crystal; symmetry; system; theory; calculated E_g [eV]; observed
N2NbV; P-6; (0001) plane strained biaxially by -1.5%; GGA-PBE; 0.0; -
BiSbIBr5; -; sheet, +1.5% biaxial strain in its plane; HSE06@PBE; 3.1; -
Al2As2Ga3Sb3; Imm2; +5.4% shear deformation between [001] and [010]; GGA-PBEsol; 0.2; -
BaNCSCl; P21/m; -1.5% uniaxial strain along [010]; PBE+D3(BJ); 4.1; -
tetragonal K2SnCl6; P4/mnc; -; HSE06@PBE; 4.1; -
Al2SSe; -; ultrathin sheet; HSE06@PBE; 2.9; -
AlInP2; P-4m2; uniaxially strained by -3% along [001]; GGA-PBE; 1.7; Al0.5In0.5P (alloy, F-43m): smallest direct gap = 2.69 eV (film, 5 K)
Mo2P4ReTa; Pmm2; -; r2SCAN meta-GGA; 0.0; -